{"formula": "Ga2NP(11-20) slab", "sg": "#156", "case": "5.3 Å thick film", "xc": "PET-MAD-S 1.6 (machine-learned potential)", "surface energy [J/m2]": 0.7}
{"formula": "InSe", "sg": "#160", "case": "free-standing 2D crystal, layer count 2", "xc": "HSE06@PBE", "theoretical band gap [eV]": 1.7, "lab value": "InSe (R3m): band gap 1.55 eV (nanostructure, 4 layers, 300 K, Photoluminescence)"}